We ran Stillinger-Weber (force field) on Cd6S5Se in P3m1, no. 156 (+1.6% biaxial strain parallel to (10-10)) and found that its strain energy is 5.079 meV/atom and its half-trace of the in-plane stress tensor (compression negative) is 1.971 GPa.
When MgSiN2 in R-3m, no. 166 is calculated with SevenNet-0+D3(BJ) (machine-learned potential), the relative energy vs. the Pna21 polymorph is 202.5 meV/atom.
We ran MACE-MPA-0 (machine-learned potential) on CsRbAgSbCl6 in F-43m, no. 216 and found that its volume per atom is 32 A^3/atom.
We ran PBEsol on rock-salt TiN in Fm-3m and found that its formation energy from the elements is -2.0 eV atom⁻¹. When TiN (Fm-3m) is measured, the formation enthalpy is -336.4 kJ/mol (298 K).
When Mg2ZnPAs in P3m1, no. 156 is calculated with PBEsol+D3 (remark: doubtful: it includes the strain energy of another functional's geometry), the formation energy from the elements is -0.5 eV atom⁻¹.
When Ga3Al3N5Sb in P3m1, no. 156 is calculated with PET-OMat-S (machine-learned potential), the volume per atom is 14 A^3/atom.
We ran PBE+D3 on AuIn intermetallic in Cmmm, no. 65 and found that its DOS near EF (about ±0.2 eV) is 0.352 states/eV per atom and its relative energy vs. the P4/mmm polymorph is -9.99 meV/atom.
We ran r2SCAN on InGa2AlSb4 in Pmm2 (-1.6% biaxial strain in the (001) plane) and found that its unit cell dimension a is 4.345 angstrom, its unit-cell edge length b is 4.349 angstrom, its c lattice constant is 12.69 angstrom, its density ρ is 5.321 g/cm^3, its average distance from each atom to its closest neighbor is 2.673 angstrom and its minimum first-shell distance around Ga is 2.651 angstrom.
When HfZrGeSiO8 in P-1 is calculated with LDA, the formation energy from the elements is -3.1 eV atom⁻¹.
When BaSr2Nb3O9 in P4/mmm is calculated with SevenNet-0 (machine-learned potential), the Voigt–Reuss–Hill shear modulus is 69.50 GPa, the Hill-averaged Young's modulus is 183.5 GPa, the C11 is 309.1 GPa, the C12 is 101.7 GPa, the C13 is 100.9 GPa and the C33 is 307.4 GPa.
When yttrium niobium oxide (YNbO4) in Cmmm, no. 65 (at 3 GPa) is calculated with MACE-MPA-0 (machine-learned potential), the volume per atom is 14 A^3/atom. In the lab, YNbO4 (C2/c) at ambient pressure shows a volume of 12.22 Å³/atom (diffraction).
When Ru4Ge3Si in R3, no. 146 is calculated with PBE, the unit cell dimension a is 6.899 angstrom, the c lattice constant is 8.330 angstrom, the density ρ is 9.435 g/cm^3, the average distance from each atom to its closest neighbor is 2.442 angstrom, the minimum first-shell distance around Si is 2.418 angstrom and the first-shell Si bond distance (max.) is 2.439 angstrom.
We ran PBE+D3(BJ) on molybdenum tungsten sulfide (MoWS4) in P-6m2, no. 187 (+0.5% biaxial strain parallel to (0001)) and found that its volume per atom is 18 A^3/atom.
We ran LDA on beta-InSe in P63/mmc (at 2 GPa) (remark: without LO-TO splitting) and found that its highest-frequency Γ mode without LO–TO splitting is 239 cm⁻¹. In experiments on InSe (P63/mmc) at ambient pressure, the highest zone-centre phonon is 227 cm⁻¹ (micro-Raman at room temperature).
When a freestanding sheet of chromium chloride (CrCl3) is calculated with PBE, the computed band gap is 2.0 eV.
When Ag6GaSn intermetallic in Pmm2, no. 25 (-1.5% biaxial strain parallel to (001)) is calculated with PBEsol, the unit cell dimension a is 4.613 angstrom, the unit-cell edge length b is 5.762 angstrom, the c lattice constant is 5.143 angstrom, the density ρ is 10.15 g/cm^3, the average distance from each atom to its closest neighbor is 2.834 angstrom and the minimum first-shell distance around Sn is 2.872 angstrom.
We ran AM05 on a freestanding sheet of HfMoSe2Te2 (remark: doubtful) and found that its vacuum work function is 5.0 eV.
We ran PBEsol on lithium tin nitride (Li2SnN2) in P-3m1, no. 164 (sheared by +3.38% between the [0001] and [1-100] axes) (remark: without LO-TO splitting) and found that its highest-frequency Γ mode without LO–TO splitting is 578 cm⁻¹.
We ran PBEsol on CaZn2PSb in P3m1, no. 156 and found that its density ρ is 4.977 g/cm^3, its average distance from each atom to its closest neighbor is 2.598 angstrom, its unit cell dimension a is 4.197 angstrom, its c lattice constant is 7.076 angstrom and its average distance from the Zn site to its first coordination shell is 2.549 angstrom.
When Cd2SeTe in P-4m2, no. 115 is calculated with Stillinger-Weber (force field), the volume per atom is 31 A^3/atom.
When Ni2PAs in C2/m, no. 12 (+0.8% biaxial strain parallel to (100)) is calculated with r2SCAN, the DOS near EF (about ±0.2 eV) is 0.411 states/eV per atom.
When strontium titanium ruthenium oxide (Sr2TiRuO6) in I4/m, no. 87 is calculated with MACE-MPA-0 (machine-learned potential), the frequency of the lowest Γ-point optical mode (negative values denote imaginary frequencies) is 10.63 cm⁻¹.
When scandium gallium aluminum oxide (ScGa2AlO6) in Cm, no. 8 is calculated with HSE06, the computed minimum direct energy gap is 4.479 eV.
We ran PBE on layered LiTiO2 (-1.6% [1-100] uniaxial strain) and found that its density of states at the Fermi energy is 0.399 states/eV per atom, its avg. Fermi velocity vF is 4.273 10⁵ m/s, its strain energy is 1.665 meV/atom and its σ_uniaxial (tensile > 0) is -4.335 GPa.